Computed values

When Os3Rb2O5Cl7 (C2/c, no. 15) is calculated with r²SCAN, the cohesive energy with spin-orbit coupling is 4.07 eV/atom. We ran r²SCAN on O-site F adjacent to Hf-site Ca in monoclinic HfO2 (remark: at or just beyond a band edge in HSE06) and found that its transition level above valence band (-1/-2) is 4.94 eV. We ran r2SCAN+U on beta-RbMnCl3·2H2O(0 2 1) surface (Cl0.5H (out of ClH) termination above half a plane of RbMnClH2O2, 0.5 Cl (out of ClH) and ClH) and found that its filled surface states above valence top is 0.15 eV and its tensile surface stress averaged over directions is 0.3 N/m. When W migration by the vacancy mechanism in TiW7 (Im-3m) (path: the easiest) is calculated with r2SCAN on a learned potential's paths, the migration barrier is 2.23 eV. When NiCu2F5(1 0 0) surface (Cmcm, no. 63) (NiCu2F5 termination above NiCu2F5) is calculated with r²SCAN, the tensile surface stress averaged over directions is 1.0 N/m. When Rh4ScCa2As3(1 1 2) surface (P-4m2, no. 115) (As termination above Rh) is calculated with r²SCAN, the surface energy is 0.98 J/m2. We ran r2SCAN+rVV10 with HSE06 band edges on S-site N in GaBi3S6 (Cmc21, no. 36) (8b (0.16, 0.24, 0.78)) and found that its transition level above valence band (+3/+2) is 0.18 eV, its transition level below conduction band (+3/+2) is 1.96 eV, its transition level above valence band (+2/+1) is 0.41 eV, its transition level below conduction band (+2/+1) is 1.73 eV, its transition level above valence band (+1/-1) is 0.88 eV and its transition level below conduction band (+1/-1) is 1.26 eV. We ran r2SCAN with HSE06 band edges on a H interstitial in alpha-B (at the chemical potential limit most favorable to the defect) and found that its formation energy with Fermi level in mid gap is 2.65 eV. When a native In interstitial in cubic In2ZnS4 is calculated with r2SCAN with HSE06 band edges (remark: further charges may be stable), the emission width at 300 K (hole capture at charge +2) is 0.32 eV. When YOI (P4/nmm, no. 129) is calculated with r2SCAN+rVV10, the energy of formation is -3.05 eV/atom. We ran r2SCAN with HSE06 band edges on N-site O in Ba2NH (R-3m, no. 166) (remark: further charges may be stable) and found that its transition level below conduction band (+1/0) is 0.00 eV. When 2H-MoTe2 (P63/mmc) is calculated with r2SCAN+rVV10, the energy of formation is -0.31 eV/atom. Measurements on MoTe2 (P21/m) find a formation enthalpy of -84 kJ/mol (powder, 298.15 K, quoted from O'Hare and Hope). When Al migration by the vacancy mechanism in Al2Ge2O7 (C2/c) (charge: 3, path: the easiest) is calculated with r2SCAN on a learned potential's paths, the migration barrier is 1.77 eV. We ran HSE06 on Al-site Mg adjacent to O-site F in theta-Al2O3 (C2/m, no. 12) and found that its binding energy (positive if they attract) (F_O(+1) + Mg_Al(0) → F_O–Mg_Al(+1)) is 0.55 eV, its binding energy (positive if they attract) (F_O(+1) + Mg_Al(-1) → F_O–Mg_Al(0)) is 0.97 eV and its binding energy (positive if they attract) (F_O(-1) + Mg_Al(-1) → F_O–Mg_Al(-2)) is 0.28 eV. We ran r2SCAN+rVV10 with HSE06 band edges on a H interstitial in Cu2SiTe3 (Cc, no. 9) (at the chemical potential limit most favorable to the defect) and found that its formation energy with Fermi level at valence band top (charge +1) is 1.65 eV, its formation energy with Fermi level at valence band top (charge 0) is 1.39 eV and its formation energy with Fermi level at valence band top (charge -1) is 1.41 eV. When a neutral La monovacancy in WCrLa3O6S3 (P63/m, no. 176) (La-rich regime) is calculated with r²SCAN, the unrelaxed formation energy is 12.62 eV and the change of net moment is 1 μB. We ran r2SCAN+rVV10 on InBa4O(0 1 0) surface (Cmcm, no. 63) (2 Ba termination above In) and found that its surface energy is 0.40 J/m2. We ran HSE06 on ZnSr2O2IBr (I4mm, no. 107) and found that its computed layer band gap is 3.29 eV. When Rh2YGeSi(1 0 3) surface (I4mm, no. 107) (Rh termination above Ge) is calculated with r²SCAN, the work function is 4.24 eV. We ran r2SCAN+rVV10 on IrSr2C (Immm, no. 71) and found that its layer strain when freed is 0.4 %, its layer spacing in the crystal is 7.56 Å and its shortest contact between layers is 4.87 Å. We ran r²SCAN on the (0 1 -1) facet of švenekite (CaH4As2O8) (H (out of HO) termination above O (out of HO), O, half a plane of H, As, H (out of HO), O, O (out of HO) and O) and found that its mean surface energy is 0.31 J/m², its filled surface states above valence top is 0.35 eV and its mean tensile surface stress averaged over directions is 0.3 N/m. We ran r²SCAN on Sn2Pd3Ba(0001) surface (P6mm, no. 183) (half a plane of Sn termination above Ba and, on the other side, half a plane of Sn termination above 3 Pd) and found that its mean surface energy is 0.85 J/m² and its mean tensile surface stress averaged over directions is 0.9 N/m. When an Ag monovacancy in SnAg2Se3 (Imm2, no. 44) is calculated with HSE06, the transition level above valence band (0/-1) is 0.08 eV and the transition level below conduction band (0/-1) is 0.03 eV. We ran HSE06 on GaCaLiN2(0 1 0) surface (P21/c, no. 14) (LiN termination above CaGaN, from the bulk band edges) and found that its ionization energy is 3.73 eV. We ran r2SCAN with HSE06 band edges on Sr-site La in brownmillerite GaScSr2O5 (at the chemical potential limit most favorable to the defect) and found that its formation energy with Fermi level in mid gap is -0.49 eV. When a native Cd interstitial in ZnCd3Te4 (I-42m, no. 121) (at the chemical potential limit most favorable to the defect) is calculated with r2SCAN+rVV10 with HSE06 band edges (remark: further charges may be stable), the formation energy with Fermi level at valence band top (charge +2) is -0.33 eV, the formation energy with Fermi level at valence band top (charge +1) is 0.86 eV and the formation energy with Fermi level at valence band top (charge 0) is 2.23 eV. When a Se monovacancy in Se2S (C2, no. 5) is calculated with r2SCAN+rVV10 with HSE06 band edges (remark: From another starting structure this defect rearranged the whole cell, so a lower form exists, its energies are upper limits, and its levels may be wrong), the emission width at 300 K (electron capture at charge 0) is 0.26 eV. When NiCsCl3(11-20) surface (P63/mmc, no. 194) (Cl termination above CsNiCl, from the bulk band edges) is calculated with r2SCAN+U+rVV10, the electron affinity is 3.78 eV. We ran r2SCAN with HSE06 band edges on O-site Cl in BaGeO3 (P212121, no. 19) (4a position (0.24, 0.62, 0.68), optimal growth conditions for forming this defect) and found that its formation energy with Fermi level in mid gap is 1.27 eV. When a Cu interstitial adjacent to Si-site Zr in α-quartz SiO2 is calculated with HSE06 (remark: the host may rearrange around Zr_Si–Cu_i(-1); the host may rearrange around Cu_i(-1)), the binding energy (positive if they attract) (Zr_Si(0) + Cu_i(-1) → Zr_Si–Cu_i(-1)) is 0.94 eV. When Pr3NS3 (Pnma, no. 62) is calculated with r²SCAN, the nearest neighbours (Pr–N) is 2.30 Å and the nearest neighbours (Pr–S) is 2.85 Å. We ran r²SCAN on Cu2Y2O5(1 0 0) surface (Pna21, no. 33) (half a plane of O termination above Cu, Y, half a plane of O and O) and found that its surface energy is 1.28 J/m2.